DFT results

Crystal, Symmetry, System, experimental value, Method, Remark, Result
FeSi-type BeAu, -, -, volume = 12.71 Å³/atom (diffraction), HSE12, -, V/N 12.8 Å³ per atom
NiPtCoMn, Pmmm, biaxially strained by -1.5% in the (001) plane, -, WC, -, density of states N(E) averaged over approximately EF ± 0.2 eV 1.366 states/eV per atom; Fermi velocity averaged over the Fermi surface 2.444 10⁵ m/s; spin polarization around the Fermi energy 4.62 %; largest on-site spin moment 3.136 μB
Cu2ZnSiSe2Te2, Fmm2, -, -, GGA-PBEsol, -, V/N 23.3 Å³ per atom
ordered Mg0.5Zn0.5Te, I-42d, "(110) biaxial strain, ε∥ = +1%, ε⊥ = 0", -, SG4, -, calculated band gap 1.69 eV
PuCs2BrCl5, Cm, -, -, GGA-PBEsol, -, V/N 32.4 Å³ per atom
ordered TaMo0.5W0.5N2, Amm2, -, -, PET-OMat-S (machine-learned potential), -, bulk modulus 350 GPa
Al2ZrSr2BaO9, P-3m1, "(0001) biaxial strain, ε∥ = +1%, ε⊥ = 0", -, GGA-PBEsol, without LO-TO splitting, highest phonon wavenumber at q = 0 (without LO–TO splitting) 746 cm⁻¹
ordered Mg0.5Cd0.25Zn0.25Se, P-4m2, biaxially strained by +2% in the (110) plane, -, r²SCANh, -, calculated min. direct gap 2.632 eV
ordered ZnS0.5Te0.5, P3m1, biaxially strained by +2.4% in the (11-20) plane, -, GGA-PBEsol, -, lowest zone-center optical phonon frequency (negative if imaginary) 28.68 cm⁻¹
In2Te2BrI, Cm, -, -, optPBE-vdW, -, E_form -0.61 eV/atom
LaSF, P-6m2, -, LaSF (P4/nmm): volume = 18.96 Å³/atom (diffraction), GGA-PBEsol, -, V/N 19.2 Å³ per atom
HfSe, P6_3/mmc, -, -, r²SCAN, -, E_form -1.20 eV/atom
LaBi2O4Br, P4/mmm, -, -, PET-OMAD-S (machine-learned potential), -, V/N 18.2 Å³ per atom
OsLaSi3, I4mm, biaxially strained by -2% in the (001) plane, -, r²SCAN, -, calculated band gap 0.00 eV
BeZn2Se3, Imm2, on the lattice of BeZn2S3, -, DSH, -, calculated min. direct gap 3.852 eV
BiScKCsTe4, P2/m, -, -, GGA-PBEsol, -, V/N 35.6 Å³ per atom